First-principles data

Task: estimate the r²SCAN+D3(BJ) result for In6Ga2TeSe7 (Cm).
Answer: hole mass (harmonic mean over directions) 0.234 m_e

Task: estimate the HSE06 result for AuTlSb (Pna2_1, No. 33).
Answer: density of states within about 0.4 eV of the Fermi level 0.222 states/eV per atom

Q: What does r²SCAN give for SnPbHgO2Cl2 (Cm, No. 8)?
A: The bulk modulus is 28 GPa.

Task: estimate the rVV10 result for Bi substituting for Se (site 2 of 6) in HfZr3Se6Te2 (P3m1) (1 in 18).
Answer: density of states within about 0.4 eV of the Fermi level 0.316 states/eV per atom

Task: estimate the OFR2 result for a Zn-for-Cu substitution in chalcopyrite copper aluminum telluride (site fraction 1/8).
Answer: computed widest gap near the Fermi level 1.175 eV and computed gap between filled and empty levels 0.000 eV
In experiments on undoped CuAlTe2 (I-42d), the band gap is 2.06 eV.

Q: What does LDA give for an I-for-Se substitution in AgCu8Se6 (R-3, No. 148) (site fraction 1/12) (remark: doubtful: it includes the strain energy of another functional's geometry)?
A: The substitution energy is -0.39 eV.

Task: estimate the HSEsol result for manganese ditelluride (P-3m1, No. 164).
Answer: net magnetic moment 1.03 μB per atom

Q: What does r²SCAN give for Rh4NiPt3Ge4 (P-43m)?
A: The volume is 15.5 Å³ per atom.

Q: What does MACE-MPA-0 (machine-learned potential) give for the (10-10) surface of Ca4Pt3Ag (R-3m) (7.1 Å film)?
A: The surface energy is 0.76 J/m².

Task: estimate the r²SCAN result for CdHgZn6Se8 (Cm, No. 8).
Answer: volume 24.3 Å³ per atom

Task: estimate the r²SCAN result for the (100) surface plane of In2AlAs3 (C2, No. 5) (18.9 Å thick film).
Answer: surface energy 0.69 J/m²

Q: What does MS1 give for a neutral Ge-on-vanadium antisite defect in SrGeV2O8 (P-3, No. 147) (36-atom supercell, elemental reference states) (remark: doubtful: it includes the strain energy of another functional's geometry)?
A: The formation energy is 5.00 eV.

Task: estimate the r²SCAN result for a neutral Cu-on-Sb antisite in AgCuSbS4 (Imma) (28-atom cell).
Answer: density of states within about 0.4 eV of the Fermi level 0.462 states/eV per atom

Q: What does PET-MAD-S 1.6 (machine-learned potential) give for TlCu3S2 (C2/m, No. 12)?
A: The formation energy is -0.33 eV per atom.
In the lab, TlCu3S2 (C2/m) shows a formation enthalpy of -159 kJ/mol (298 K, EMF).

Task: estimate the PBEsol result for the (010) surface plane of ZrAuGa (Pnma, No. 62) (8.0 Å thick film).
Answer: density of states within about 0.2 eV of the Fermi level 1.039 states/eV per atom

Q: What does AM05 give for the (100) surface plane of ZrCoPt2 (I4/mmm, No. 139) (5.8 Å thick film)?
A: The work function is 3.98 eV.

Task: estimate the LDA result for Ga4Se3S (Pmc2_1, No. 26).
Answer: mean electron effective mass 0.14 electron masses

Task: estimate the SOGGA result for the (110) surface of CoNiCuAl3 (P4mm) (6.1 Å film).
Answer: work function 4.77 eV

Q: What does PBEsol give for Nb3CoSb (P2_1/m, No. 11)?
A: The volume is 17.4 Å³ per atom.

Q: What does r²SCAN+D3(BJ) give for neutral O in an interstitial position in antimony phosphide (P-1, No. 2) (in the antimony-rich limit, using a cell of 36 atoms) (remark: doubtful: it includes the strain energy of another functional's geometry)?
A: The formation energy is -1.74 eV.

Q: What does HISS+SOC give for the (001) surface plane of BeTlBr3 (C2/m, No. 12) (21.7 Å thick film)?
A: The ionization potential is 7.63 eV.

Task: estimate the PBEsol result for ThCuAsO (P4/nmm).
Answer: elastic constant C33 167.8 GPa, elastic constant C44 79.44 GPa, Poisson's ratio (Hill average) 0.278, longitudinal speed of sound in a polycrystal 4.880 km/s, transverse speed of sound in a polycrystal 2.707 km/s and elastic Debye temperature 355.4 K

Task: estimate the PBEsol result for chromium aluminum carbide (R-3m, No. 166).
Answer: density of states within about 0.2 eV of the Fermi level 0.823 states/eV per atom, mean Fermi velocity 2.272 10⁵ m/s, spin polarisation near the Fermi level -34.27 % and largest spin moment on one atom 0.555 μB

Task: estimate the PBEsol result for a Pb-for-Sn substitution in fluorite-type PtSn2 (site fraction 1/16).
Answer: density of states within about 0.4 eV of the Fermi level 0.366 states/eV per atom

Q: What does r²SCAN give for Si substituting for Bi in Bi4Ge3O12 (I-43d) (1 in 8)?
A: The net spin moment of the cell is 1 μB and the largest spin moment on one atom is 0.165 μB.

Q: What does r²SCAN+D3(BJ) give for CuAlF6 (R-3, No. 148)?
A: The largest spin moment on one atom is 1.205 μB.

Q: What does MVS give for the (001) surface plane of stannic oxide (Pnma, No. 62) (16.9 Å thick film)?
A: The computed smallest direct gap is 2.554 eV.
As measured, bulk SnO2 (tetragonal, P42/mnm) has a band gap of 3.6 eV.

Q: What does HISS give for the (11-20) surface plane of MgHg2Zn2Te5 (R3m, No. 160) (6.7 Å thick film)?
A: The ionization potential is 5.88 eV.

Task: estimate the PBEsol result for SrAuP (P2_13, No. 198).
Answer: formation energy -0.86 eV per atom

Task: estimate the r²SCAN+D3(BJ)-ATM result for the (001) surface plane of Ba5Bi2O2 (C2/m, No. 12) (15.5 Å thick film).
Answer: ionization potential 2.73 eV

Task: estimate the r²SCAN result for the (11-20) surface plane of Cd2In2O5 (R3m, No. 160) (3.5 Å thick film).
Answer: computed smallest direct gap 1.348 eV

Task: estimate the PBEsol result for the (001) surface plane of Au2Cu (Pnma, No. 62) (8.3 Å thick film) (remark: doubtful).
Answer: work function 4.77 eV